DFT results

Q: What does DFT-r2SCAN give for tetragonal Al2Se5 [I4/m] (+0.5% biaxial strain parallel to (001))?
A: The lattice parameter a is 7.466 angstrom, the c-axis length is 6.393 angstrom, the crystallographic density Dx is 4.183 g/cm^3, the average nearest-neighbor distance is 2.453 angstrom, the minimum distance from Al to its nearest neighbors is 2.416 angstrom and the longest Al bond length in the first coordination shell is 2.416 angstrom.

Q: What does DFT-HSE06 give for tetragonal LiRbS [P4/nmm]?
A: The lattice parameter a is 4.409 angstrom, the c-axis length is 7.287 angstrom, the crystallographic density Dx is 2.918 g/cm^3 and the average nearest-neighbor distance is 2.798 angstrom.
As measured, LiRbS (P4/nmm) has a = 4.429, c = 7.236 Å (anti-PbFCl).

Task: estimate the DFT-PBEsol result for pyrite-type palladium diselenide (P = 4 GPa).
Answer: lattice parameter a 6.072 angstrom, crystallographic density Dx 7.843 g/cm^3, average nearest-neighbor distance 2.500 angstrom, minimum distance from Pd to its nearest neighbors 2.531 angstrom, longest Pd bond length in the first coordination shell 2.531 angstrom and change in cell volume -3.933 %
Experiment gives PdSe2 (distorted pyrite-type orthorhombic, Pbca) at ambient pressure a density of 6.77 g/cm³.

Q: What does DFT-r2SCAN give for tetragonal Al2GaAs3 [I-4m2] (-2.4% biaxial strain parallel to (110))?
A: The lattice parameter a is 4.012 angstrom, the c-axis length is 16.59 angstrom, the crystallographic density Dx is 4.339 g/cm^3, the average nearest-neighbor distance is 2.434 angstrom, the minimum distance from Ga to its nearest neighbors is 2.439 angstrom and the longest Ga bond length in the first coordination shell is 2.439 angstrom.

Q: What does DFT-r2SCAN give for cubic perovskite NbBaO3 [Pm-3m] (P = 15 GPa)?
A: The lattice parameter a is 4.005 angstrom, the crystallographic density Dx is 7.191 g/cm^3, the average nearest-neighbor distance is 2.168 angstrom, the minimum distance from O to its nearest neighbors is 2.003 angstrom, the longest O bond length in the first coordination shell is 2.003 angstrom and the change in cell volume is -6.728 %.
When NbBaO3 (Pm-3m) at ambient pressure is measured, a = 4.039 Å (diffraction).

Task: estimate the DFT-r2SCAN result for orthorhombic AgPtMo2 [Pmm2].
Answer: lattice parameter a 2.726 angstrom, b-axis lattice constant 4.530 angstrom, c-axis length 5.037 angstrom, crystallographic density Dx 13.21 g/cm^3 and average nearest-neighbor distance 2.722 angstrom

Task: estimate the DFT-r2SCAN result for monoclinic Cd2BaCs2Se4 [C2/m] (+3.6% [100] uniaxial strain).
Answer: lattice parameter a 18.07 angstrom, b-axis lattice constant 4.511 angstrom, c-axis length 8.714 angstrom, crystallographic density Dx 4.747 g/cm^3, average nearest-neighbor distance 2.951 angstrom and minimum distance from Ba to its nearest neighbors 3.247 angstrom

Q: What does DFT-r2SCAN give for monoclinic Ga2In2PSb3 [Cm] (P = 1.5 GPa)?
A: The lattice parameter a is 14.35 angstrom, the b-axis lattice constant is 4.332 angstrom, the c-axis length is 7.505 angstrom, the crystallographic density Dx is 5.533 g/cm^3, the average nearest-neighbor distance is 2.543 angstrom and the minimum distance from Ga to its nearest neighbors is 2.355 angstrom.

Task: estimate the DFT-HSE06 result for tetragonal BSi2As [I-42d] (+0.75% biaxial strain parallel to (001)).
Answer: lattice parameter a 5.114 angstrom, c-axis length 9.981 angstrom, crystallographic density Dx 3.611 g/cm^3, average nearest-neighbor distance 2.120 angstrom, minimum distance from As to its nearest neighbors 2.395 angstrom and longest As bond length in the first coordination shell 2.395 angstrom

Task: estimate the DFT-r2SCAN result for t-hafnium oxide.
Answer: lattice parameter a 3.561 angstrom, c-axis length 5.173 angstrom, crystallographic density Dx 10.66 g/cm^3, average nearest-neighbor distance 2.051 angstrom, minimum distance from Hf to its nearest neighbors 2.051 angstrom and longest Hf bond length in the first coordination shell 2.051 angstrom
Experimentally, HfO2 (phase not stated) has a density of 10 g/cm³.

Q: What does DFT-r2SCAN give for monoclinic BaSiP2O8 [C2/m] (-1% [010] uniaxial strain)?
A: The lattice parameter a is 7.947 angstrom, the b-axis lattice constant is 4.924 angstrom, the c-axis length is 7.677 angstrom, the crystallographic density Dx is 3.942 g/cm^3, the average nearest-neighbor distance is 1.649 angstrom and the minimum distance from Ba to its nearest neighbors is 2.773 angstrom.

Q: What does DFT-r2SCAN give for rhombohedral AlTi2N [R3m]?
A: The lattice parameter a is 2.968 angstrom, the c-axis length is 20.57 angstrom, the crystallographic density Dx is 4.340 g/cm^3, the average nearest-neighbor distance is 2.260 angstrom and the mean separation ⟨d⟩ between nitrogen and its 6 closest neighbors is 2.075 angstrom.
Measurements on AlTi2N (P63/mmc) find a density of 4.31 g/cm³ (ceramic).

Task: estimate the DFT-PBEsol result for monoclinic VCsS2 [C2/c].
Answer: lattice parameter a 7.315 angstrom, b-axis lattice constant 12.26 angstrom, c-axis length 5.538 angstrom, crystallographic density Dx 3.567 g/cm^3, average nearest-neighbor distance 2.554 angstrom and β angle of the conventional unit cell 111.6 °

Q: What does DFT-r2SCAN give for trigonal ordered Mg0.5Cd0.5S [P3m1] (-3% [1-100] uniaxial strain)?
A: The lattice parameter a is 4.015 angstrom, the c-axis length is 6.669 angstrom, the crystallographic density Dx is 3.505 g/cm^3, the average nearest-neighbor distance is 2.467 angstrom, the minimum distance from Mg to its nearest neighbors is 2.446 angstrom and the longest Mg bond length in the first coordination shell is 2.464 angstrom.

Task: estimate the DFT-r2SCAN result for tetragonal AlCuNb4 [I422].
Answer: lattice parameter a 6.285 angstrom, c-axis length 5.073 angstrom, crystallographic density Dx 7.660 g/cm^3, average nearest-neighbor distance 2.643 angstrom and mean separation ⟨d⟩ between aluminum and its 10 closest neighbors 2.664 angstrom

Task: estimate the DFT-r2SCAN result for Mg3ZnO2S2 [C2].
Answer: lattice parameter a 10.96 angstrom, b-axis lattice constant 5.134 angstrom, c-axis length 5.121 angstrom, crystallographic density Dx 3.026 g/cm^3, average nearest-neighbor distance 2.079 angstrom and β angle of the conventional unit cell 116.8 °

Task: estimate the DFT-r2SCAN result for monoclinic MgNaRbO2 [C2/c].
Answer: lattice parameter a 6.739 angstrom, b-axis lattice constant 10.09 angstrom, c-axis length 5.498 angstrom, crystallographic density Dx 3.460 g/cm^3, average nearest-neighbor distance 2.235 angstrom and β angle of the conventional unit cell 122.2 °

Task: estimate the DFT-r2SCAN result for tetragonal Al2GaP2Sb [I-4m2] (-2.4% [001] uniaxial strain).
Answer: lattice parameter a 4.058 angstrom, c-axis length 16.73 angstrom, crystallographic density Dx 3.705 g/cm^3, average nearest-neighbor distance 2.430 angstrom, minimum distance from Sb to its nearest neighbors 2.596 angstrom and longest Sb bond length in the first coordination shell 2.596 angstrom

Task: estimate the DFT-r2SCAN result for W2Nb [Cmcm] (+1.2% biaxial strain in the (100) plane).
Answer: lattice parameter a 3.174 angstrom, b-axis lattice constant 13.81 angstrom, c-axis length 4.589 angstrom, crystallographic density Dx 15.21 g/cm^3, average nearest-neighbor distance 2.749 angstrom and minimum distance from Nb to its nearest neighbors 2.790 angstrom

Q: What does DFT-r2SCAN give for BaCrNiAs2 [I-4m2] (remark: doubtful)?
A: The lattice parameter a is 3.994 angstrom, the c-axis length is 13.22 angstrom, the crystallographic density Dx is 6.266 g/cm^3, the average nearest-neighbor distance is 2.625 angstrom, the minimum distance from As to its nearest neighbors is 2.426 angstrom and the longest As bond length in the first coordination shell is 2.426 angstrom.

Task: estimate the DFT-r2SCAN result for tetragonal B2NP [P-4m2] (-1% [001] uniaxial strain).
Answer: lattice parameter a 2.908 angstrom, c-axis length 4.095 angstrom, crystallographic density Dx 3.194 g/cm^3, average nearest-neighbor distance 1.735 angstrom, minimum distance from B to its nearest neighbors 1.686 angstrom and longest B bond length in the first coordination shell 1.881 angstrom

Task: estimate the r2SCAN+D3(BJ) result for trigonal Pt2TiSe6 [P-3m1] (P = 6 GPa).
Answer: lattice parameter a 3.631 angstrom, c-axis length 15.24 angstrom, crystallographic density Dx 8.700 g/cm^3, average nearest-neighbor distance 2.500 angstrom, minimum distance from Se to its nearest neighbors 2.472 angstrom and longest Se bond length in the first coordination shell 2.552 angstrom

Q: What does DFT-r2SCAN give for YPt5As [P4/mmm]?
A: The lattice parameter a is 4.077 angstrom, the c-axis length is 7.168 angstrom, the crystallographic density Dx is 15.88 g/cm^3 and the average nearest-neighbor distance is 2.635 angstrom.

Q: What does DFT-r2SCAN give for MoP [P-6m2]?
A: The lattice parameter a is 3.236 angstrom, the c-axis length is 3.179 angstrom, the crystallographic density Dx is 7.309 g/cm^3, the average nearest-neighbor distance is 2.453 angstrom, the minimum distance from P to its nearest neighbors is 2.453 angstrom and the longest P bond length in the first coordination shell is 2.453 angstrom.
In experiments on it, a = 3.23, c = 3.2 Å (WC type) and the density is 7.34 g/cm³ (hexagonal, 298 K).

Task: estimate the DFT-r2SCAN result for Cu2HgSnS2Te2 [Fmm2].
Answer: lattice parameter a 8.377 angstrom, b-axis lattice constant 8.394 angstrom, c-axis length 11.66 angstrom, crystallographic density Dx 6.201 g/cm^3 and average nearest-neighbor distance 2.456 angstrom

Q: What does DFT-r2SCAN give for orthorhombic Mo3Nb2 [Fmmm]?
A: The lattice parameter a is 4.524 angstrom, the b-axis lattice constant is 4.521 angstrom, the c-axis length is 16.10 angstrom, the crystallographic density Dx is 9.553 g/cm^3, the average nearest-neighbor distance is 2.749 angstrom and the mean separation ⟨d⟩ between niobium and its 8 closest neighbors is 2.791 angstrom.

Q: What does r2SCAN+D3(BJ) give for trigonal Ga3InTe2S2 [P3m1]?
A: The lattice parameter a is 3.892 angstrom, the c-axis length is 16.41 angstrom, the crystallographic density Dx is 4.964 g/cm^3, the average nearest-neighbor distance is 2.515 angstrom, the minimum distance from S to its nearest neighbors is 2.426 angstrom and the longest S bond length in the first coordination shell is 2.429 angstrom.

Task: estimate the DFT-HSE06 result for GaAl3As3Sb [P3m1] (+1.2% biaxial strain in the (0001) plane).
Answer: lattice parameter a 4.142 angstrom, c-axis length 13.43 angstrom, crystallographic density Dx 4.138 g/cm^3, average nearest-neighbor distance 2.495 angstrom, minimum distance from Sb to its nearest neighbors 2.599 angstrom and longest Sb bond length in the first coordination shell 2.666 angstrom

Task: estimate the DFT-r2SCAN result for rhombohedral MoV6 [R-3] (+1.5% biaxial strain parallel to (0001)).
Answer: lattice parameter a 11.36 angstrom, c-axis length 2.572 angstrom, crystallographic density Dx 6.960 g/cm^3, average nearest-neighbor distance 2.569 angstrom, longest V bond length in the first coordination shell 3.056 angstrom and strain along the (0001) plane normal -2.115 %

Task: estimate the r2SCAN+D3(BJ) result for Hf2TiS2Se4 [P-3m1].
Answer: lattice parameter a 3.647 angstrom, c-axis length 18.05 angstrom, crystallographic density Dx 6.269 g/cm^3 and average nearest-neighbor distance 2.589 angstrom

Q: What does DFT-r2SCAN give for orthorhombic HfLa2O5 [Cmcm]?
A: The lattice parameter a is 4.194 angstrom, the b-axis lattice constant is 12.03 angstrom, the c-axis length is 11.14 angstrom, the crystallographic density Dx is 6.338 g/cm^3 and the average nearest-neighbor distance is 2.158 angstrom.

Task: estimate the DFT-r2SCAN result for rhombohedral Al2Ga5PAs6 [R3m].
Answer: lattice parameter a 3.988 angstrom, c-axis length 68.37 angstrom, crystallographic density Dx 4.671 g/cm^3 and average nearest-neighbor distance 2.432 angstrom